DFT results

[HSEsol] GdFe3(BO3)4 (R32): stiffness matrix element C33 = 224 GPa, stiffness matrix element C44 = 52.2 GPa, stiffness matrix element C66 = 75.7 GPa
[PBE+D3] chalcocyanite (copper(II) sulfate): ε(0) = 12 [expt.: static permittivity = 10.3 (293 K, anhydrous)]
[r²SCAN+D3] La5Ge3 (P6_3/mcm, hexagonal): spin moment at the La site = 0.15 Bohr magnetons
[B3LYP] matlockite-type strontium chlorofluoride: calculated VBM–CBM gap = 7.7 eV
[G₀W₀@r²SCAN, plus r²SCAN's shift by spin-orbit coupling] monoclinic tungsten(VI) oxide (P2_1/c, monoclinic), with r2SCAN cell and atomic positions: calculated minimum direct band gap = 3.05 eV [expt.: smallest direct gap = 3.5 eV (direct optical gap, photoelectrochemical)]
[optB86b-vdW] CsCl-type MgAg: modulus of elasticity in shear (isotropic) = 29.9 GPa, orientation-averaged Young's modulus = 78.5 GPa, isotropic Poisson ratio ν = 0.312, stiffness matrix element C11 = 87.4 GPa, stiffness matrix element C12 = 60.8 GPa, stiffness matrix element C13 = 60.8 GPa [expt.: C11 = 85.35 GPa (beta', single crystal, 200 K), C12 = 56.35 GPa (beta', single crystal, 300 K)]
[rVV10] 1T-vanadium diselenide (P-3m1, trigonal): total magnetic moment per atom = 0.3 Bohr magnetons per atom
[rVV10] B2 ErAu: V/N = 23 Å3/atom [expt.: volume = 22.08 Å³/atom (diffraction)]
[PBE] orthorhombic beryllium silicon nitride (Pna2_1, orthorhombic): compression modulus = 220 GPa
[rev-vdW-DF2] LaOs4Sb12 (Im-3, cubic): total magnetic moment per atom = 0.0 Bohr magnetons per atom
[revPBE+D3] nantokite (copper(I) chloride): compression modulus = 57 GPa [expt.: bulk modulus = 38.1 GPa (powder, high-pressure neutron diffraction)]
[vdW-DF3-opt2] cubic silicon pyrophosphate (Pa-3, cubic): calculated VBM–CBM gap = 5.6 eV